DFT results

Q: What does DFT-LDA give for YGa₃N₄ (C2/m) (lattice fixed to that of YSc₃N₄)?
A: The theoretical smallest valence-to-conduction band gap at the same k-point is 0.479 eV.

Q: What does GLLB-SC give for AlB₂P₂Sb (P3m1) (external pressure of 10 GPa)?
A: The theoretical smallest valence-to-conduction band gap at the same k-point is 0.944 eV.

Task: estimate the HSE06@PBE result for CsKHfF₆ (P3m1) ((0001)-plane biaxial strain: +2.4%).
Answer: theoretical smallest valence-to-conduction band gap at the same k-point 9.340 eV

Task: estimate the HSE06@PBE result for ordered Ge₀.₂₅Si₀.₇₅C (P3m1) (lattice fixed to that of SnSi₃C₄).
Answer: theoretical smallest valence-to-conduction band gap at the same k-point 4.244 eV

Q: What does HSE06@PBE give for In2GaP3 (P3m1) (+0.5% biaxial strain in the (0001) plane)?
A: The theoretical smallest valence-to-conduction band gap at the same k-point is 1.282 eV.

Q: What does HSE06 hybrid DFT give for H4ScNF4 (I4/mcm) (at 6 GPa)?
A: The theoretical smallest valence-to-conduction band gap at the same k-point is 8.397 eV.

Task: estimate the PBE0@PBE result for HfSnTe₄ (I-4).
Answer: theoretical smallest valence-to-conduction band gap at the same k-point 1.893 eV

Q: What does HSE06+D3(BJ)-ATM give for BiNbC₂ (P6₃mc)?
A: The theoretical smallest valence-to-conduction band gap at the same k-point is 1.448 eV.

Task: estimate the WC result for ordered Mg₀.₅Cd₀.₅Se₀.₇₅Te₀.₂₅ (Cm) (+2.4% (001) biaxial strain, out-of-plane dimension fixed).
Answer: theoretical smallest valence-to-conduction band gap at the same k-point 0.821 eV

In the lab, unstrained ZnSe (wurtzite, P63mc) shows a band gap of 2.8 eV (0 K, direct).
Q: What does DFT (PBE) give for hexagonal ZnSe (+0.8% [0001] uniaxial strain)?
A: The theoretical smallest valence-to-conduction band gap at the same k-point is 1.140 eV.

In experiments on BaSnO3 (Pm-3m), the smallest direct gap is 3.57 eV (cubic perovskite, single crystal, 300 K, STEM-EELS).
Q: What does GW (G0W0@LDA) give for cubic BaSnO₃ (Pm-3m)?
A: The theoretical smallest valence-to-conduction band gap at the same k-point is 2.725 eV.

Task: estimate the DFT (PBE) result for α-NaOH (Cmcm) (at 6 GPa).
Answer: theoretical smallest valence-to-conduction band gap at the same k-point 3.830 eV

Q: What does DFT (PBEsol) give for In3Ga2Al3N8 (P3m1) (-2.4% uniaxial strain along [11-20])?
A: The theoretical smallest valence-to-conduction band gap at the same k-point is 0.448 eV.

Task: estimate the DFT (PBEsol) result for GaAlAs2 (P3m1).
Answer: theoretical smallest valence-to-conduction band gap at the same k-point 0.705 eV

Q: What does DFT (PBEsol) give for Sr₂SnTiO₆ (Fm-3m) (external pressure of 10 GPa)?
A: The theoretical smallest valence-to-conduction band gap at the same k-point is 3.382 eV.

Task: estimate the HSE06 hybrid DFT result for TiGe₂O₆ (C2) (lattice fixed to that of TiSi₂O₆).
Answer: theoretical smallest valence-to-conduction band gap at the same k-point 6.158 eV